Computed values

Calculations on ZrTi3O8 (zirconium titanium oxide) (P1) with B3LYP yield a theoretical min. direct gap of 4.412 eV. With HSE06@PBE, we obtain for SnGeSSe (Pmn21) a theoretical min. direct gap of 1.594 eV. With PBEsol, we obtain for indium orthovanadate (P-42_1m) (at the lattice parameters of GaVO4) a theoretical min. direct gap of 1.027 eV. Calculations on GaAlO3 (gallium aluminum oxide) (R-3) (under biaxial strain of +2.4% in the (10-10) plane, other dimensions fixed) with PBEsol yield a theoretical min. direct gap of 3.153 eV. In the lab, GaAlO3 (alloy, R-3c) shows a band gap of 6.45 eV (film, XPS energy-loss onset). With optB88-vdW, we obtain for LiCuCl2 (lithium copper chloride) (P4/mmm) a theoretical min. direct gap of 1.496 eV. With PBEsol, we obtain for LuYAl2O6 (lutetium yttrium aluminum oxide) (R32) (+1.5% equibiaxial strain in (10-10)) (remark: doubtful: the cells may differ in a second way, such as a distortion that only some of them made, so their differences needn't come from the stated change) a theoretical min. direct gap of 4.971 eV. With PBEsol0, we obtain for BaTe (Fm-3m) (on the lattice of SrTe) a theoretical min. direct gap of 2.854 eV. Calculations on Mg4GeSnO8 (P2/m) (on the lattice of Mg4HfSnO8) with HSE06 yield a theoretical min. direct gap of 4.254 eV. Calculations on tetragonal lead titanium oxide (uniaxial [001] strain of +0.8%) with GW (G₀W₀@PBE) yield a theoretical min. direct gap of 4.381 eV. Calculations on Hf3ZrO8 (hafnium zirconium oxide) (Amm2) (uniaxial [100] strain of +1.6%) with optB88-vdW yield a theoretical min. direct gap of 4.396 eV. With HSE03, we obtain for cubic sodium tetraselenoantimonate (+1% equibiaxial strain in (001)) a theoretical min. direct gap of 1.638 eV. With HSE06, we obtain for B2AlAs3 (P3m1) a theoretical min. direct gap of 0.835 eV.